hexagonal GST-147, uniaxial strain ε = +2.4% along [1-100]
functional: HISS
theoretical minimum vertical band gap: 0.465 eV

AlB3N4 (P-4m2), uniaxial strain ε = +1.5% along [110]
functional: evGW0@r2SCAN
theoretical bandgap: 4.92 eV

AlSBr (P3m1)
functional: SG4
theoretical bandgap: 2.96 eV

ZnAl2GeN4 (I-42m)
functional: DD-RSH-CAM
theoretical minimum vertical band gap: 4.950 eV

PtS2Cl6 (P-1), external pressure of 8 GPa
functional: rVV10
lowest zone-center optical phonon frequency (negative if imaginary): 72.10 cm^-1

Ni3ZnC (Pm-3m), +1.6% biaxial strain in the (001) plane
functional: CHGNet 0.3.0 (machine-learned potential)
average volume per atom: 10.8 Å³/atom

platinum(II) sulfate (I-4)
functional: MACE-MPA-0 (machine-learned potential)
remark: without LO-TO splitting
highest optical phonon frequency at Γ: 921 cm^-1

BaPt3Ga2 (P6/mmm)
functional: r²SCAN
direction-averaged ωp: 5.453 eV
free-carrier plasma energy in the ab plane: 3.277 eV
ħω_p,c: 8.231 eV
(ρλ)_avg over directions: 16.16 10⁻¹⁶ Ω m²
in-plane ρ0 × λ (⊥ c): 33.35 10⁻¹⁶ Ω m²
ρλ along the c-axis: 7.959 10⁻¹⁶ Ω m²

Sr3Ag2Cu2P4 (P-3m1)
functional: AM05
average volume per atom: 21.0 Å³/atom

A15 V3Pd
functional: vdW-DF-C09
theoretical bandgap: 0.00 eV
measured: band gap 0 eV (A15, a metal, no gap)

Ti3VC4 (Pm-3m)
functional: PBEsol
compression modulus: 281 GPa

Ti3Ag (Pm-3n), -2% isotropic strain within the (001) plane
functional: PBEsol
average volume per atom: 15.8 Å³/atom
measured: unstrained Ti3Ag (P4/mmm): volume 17.31 Å³/atom (diffraction)